| Compound | Space group | Case | Theory | Remark | Result | lab value |
|---|---|---|---|---|---|---|
| hcp Y | P63/mmc | at 1.5 gigapascals | PBE | - | atomic volume 31.7 Å3/atom | Y (P63/mmc) at ambient pressure: volume = 33.79 Å³/atom (diffraction) |
| tetragonal MgSb2O6 | P42/mnm | (001) biaxial strain, ε = +3% | PBE | - | a 4.869 Å; lattice parameter c 9.238 Å; calculated density 5.517 g/cc; mean nearest-neighbor separation 2.019 Å; minimum first-shell distance around Sb 2.006 Å; longest Sb bond length in the first coordination shell 2.080 Å | unstrained MgSb2O6 (byströmite, P42/mnm): density = 5.99 g/cm³ (calculated from X-ray cell); unstrained MgSb2O6 (trirutile, P42/mnm): a = 4.63, c = 9.21 Å |
| tetragonal ReNaO4 | I41/amd | - | PBEsol | - | static dielectric constant ε_0 4.8 | - |
| SiC | P-6m2 | - | r2SCAN | - | atomic volume 9.0 Å3/atom | SiC (R3m): volume = 10.35 Å³/atom (diffraction) |
| orthorhombic InMo2Zr2Te8 | Imm2 | - | LAK | - | largest local spin magnetic moment μ_spin 0.346 μ_B | - |
| tetragonal YB2C2 | P4/mbm | - | PBE | - | ΔH_f -0.51 eV per atom | - |
| tetragonal Ti2HfSr3O9 | P4/mmm | - | PBEsol | doubtful: it includes the strain energy of another functional's geometry | ΔH_f -3.30 eV per atom | - |
| cubic SbO2 | Fm-3m | fixed BiO2 cell | PET-MAD-S 1.6 (machine-learned potential) | - | arithmetic mean of the Voigt and Reuss shear moduli 59.26 GPa; aggregate Young's modulus Y (VRH) 146.6 GPa; elastic tensor component C11 265.1 GPa; elastic tensor component C12 6.81 GPa; elastic tensor component C44 33.04 GPa; ν_VRH 0.237 | - |
| ZrNbSi4 | C2/m | - | WC | - | density of states within about 0.4 eV of the Fermi energy 0.397 states/eV per atom | - |
| BaMg2Pb2 | P4/nmm | +1.5% biaxial strain in the (001) plane, other dimensions held | PBEsol | - | computed band gap 0.00 eV | - |
| tetragonal RuFe2Ba5O10 | I4/mmm | - | PBE+U | - | computed k-mesh bandgap (can be wider than the actual bandgap, values under 0.1 eV given as 0) 0.00 eV | - |
| cubic Ge2C | Fd-3m | - | PBE | - | K_0 60 GPa | - |
| tetragonal SnZrBa2O6 | P4/mmm | - | WC | - | electron effective mass 0.40 m_0 | - |
| tetragonal NiCo2Mn3 | P4/mmm | - | r2SCAN | doubtful: it includes the strain energy of another functional's geometry | ΔH_f -0.22 eV per atom | - |
| cubic perovskite ZnRbF3 | - | - | PBE+D3(BJ) | - | atomic volume 14.4 Å3/atom | ZnRbF3 (P63/mmc): volume = 14.50 Å³/atom (diffraction) |
| monoclinic MgCaCl4 | C2/m | -1% uniaxial deformation along [010] | PET-OMAD-S+D3(BJ) (machine-learned potential) | - | atomic volume 23.2 Å3/atom | - |
| monoclinic Al5Zn2 | C2/m | (001) biaxial strain, ε = +3% | r2SCAN | - | atomic volume 16.3 Å3/atom | - |
| orthorhombic Ta3W2 | Fmmm | -2% uniaxial deformation along [100] | EAM (force field) | - | strain energy 4.463 meV/atom; uniaxial stress σ (positive in tension) -4.172 GPa | - |
| rhombohedral Sn3PO4F3 | R3 | - | PBE | - | a 12.33 Å; lattice parameter c 4.720 Å; calculated density 4.074 g/cc; mean nearest-neighbor separation 1.865 Å; minimum first-shell distance around F 2.123 Å; longest F bond length in the first coordination shell 2.326 Å | a = 11.87, c = 4.69 Å (diffraction) |
| tetragonal VTaK2S6 | P4/mmm | - | LDA | - | ΔH_f -1.00 eV per atom | - |
| cubic FeLaSe3 | Pm-3m | - | SevenNet-l3i5 (machine-learned potential) | - | K_0 70 GPa | - |
| LiAgGa2O4 | P3m1 | +2.4% uniaxial strain along [0001], other dimensions held | PBEsol | - | strain energy 2.709 meV/atom; uniaxial stress σ (positive in tension) 3.252 GPa | - |
| LiAuO | I4/mmm | - | PBEsol | - | computed minimum direct energy gap 1.472 eV | - |
| PtSe2 | - | 2D slab, in-plane ε_xx = ε_yy = +4.8% | PBE | - | electron affinity (EA) 4.60 eV | - |